First-principles data

## SrMnSb2 (space group P4/nmm), -0.75% biaxial strain in the (001) plane
PET-OMat-S (machine-learned potential) results
cell volume per atom: 27.1 Å³/atom

## AlB2-type NbB2 (space group P6/mmm)
WC results
cell volume per atom: 9.1 Å³/atom

## HfZrS2Se2 (space group P2/m)
r2SCAN+D3(BJ) results
cell volume per atom: 23.9 Å³/atom

## Zn2VSe4 (space group I-4), +2.4% biaxial strain in the (001) plane
PET-OMat-S (machine-learned potential) results
cell volume per atom: 25.5 Å³/atom

## RbIrSbO6 (space group P312)
N12 results
cell volume per atom: 16.9 Å³/atom

## C7H6BrN3O4S2 (space group P1)
r2SCAN+D3(BJ)-ATM results
cell volume per atom: 11.4 Å³/atom

## LiZrIrSi (space group F-43m)
HSE06 results
cell volume per atom: 14.6 Å³/atom

## Rh4CuAl5 (space group P4/mmm), -2.4% biaxial strain parallel to (001)
PET-OMat-S (machine-learned potential) results
cell volume per atom: 13.2 Å³/atom

## Zr6CN5 (space group C2/m)
r²SCAN results
cell volume per atom: 12.2 Å³/atom

## BaCaMnCoO5 (space group I4/mmm), -1% uniaxial deformation along [001]
PBEsol results
remark: doubtful
cell volume per atom: 11.7 Å³/atom

## Ge3C2 (space group I-4m2), 6 GPa
rev-vdW-DF2 results
cell volume per atom: 13.5 Å³/atom

## Sc2PdPt (space group P4/mmm)
r²SCAN results
cell volume per atom: 17.8 Å³/atom

## BaIrGeO6 (space group P312), -1% biaxial strain parallel to (0001)
MACE-MPA-0 (machine-learned potential) results
cell volume per atom: 15.1 Å³/atom

## AgBC4N4 (space group P-43m), +0.8% biaxial strain parallel to (001)
PBEsol results
cell volume per atom: 18.4 Å³/atom

## Ba2IrPtSe6 (space group Fm-3m)
r²SCAN results
cell volume per atom: 25.7 Å³/atom

## Cu3AsS4 (space group P-43m)
r²SCAN results
cell volume per atom: 18.2 Å³/atom
measured: Cu3AsS4 (Pmn21): volume 18.46 Å³/atom (diffraction)

## C2H6Hg (space group P21/c), at 2 GPa
rVV10 results
cell volume per atom: 9.3 Å³/atom

## zinc-blende AlAs (space group F-43m), -1% biaxial strain in the (001) plane
AM05 results
cell volume per atom: 22.8 Å³/atom
measured: unstrained AlAs (F-43m): volume 22.67 Å³/atom (diffraction)

## Pt2Ni2AgRu3 (space group I4mm)
SevenNet-0 (machine-learned potential) results
cell volume per atom: 14.1 Å³/atom

## MgTi2B6 (space group P6/mmm)
GAM results
cell volume per atom: 8.3 Å³/atom

## Nb8CuNi3In12 (space group R-3m)
r²SCAN results
cell volume per atom: 18.3 Å³/atom

## Sn4PbGe3Se2Te6 (space group Pm)
PBEsol results
cell volume per atom: 28.4 Å³/atom

## CdSiP2 (space group I-42d), +1.5% biaxial strain in the (001) plane
r²SCAN results
cell volume per atom: 21.5 Å³/atom

## Ag9Cu3Sn4 (space group Pm), -4.5% biaxial strain in the (010) plane
PBEsol results
cell volume per atom: 16.5 Å³/atom